Calculated properties

cubic BaSnO3 [Pm-3m]; HISS; V/N: 13.8 Å³ per atom; vs expt.: volume 13.87 Å³/atom (diffraction)
HfZrCu2Ga2 intermetallic [P-3m1], 1 + 1 superlattice; PBEsol; V/N: 15.9 Å³ per atom